First-principles data

Compound	Space group	Theory	V/N [A^3/atom]	experiment
Mg3Ga2S6	R3	r2SCAN	23.1	-
Sr4CaCl10	Immm	HSE06	28.0	-
NdMg3	Fm-3m	r2SCAN	25.4	volume 25.23 Å³/atom (diffraction)
Y3BiS6	P21/m	r2SCAN	24.0	-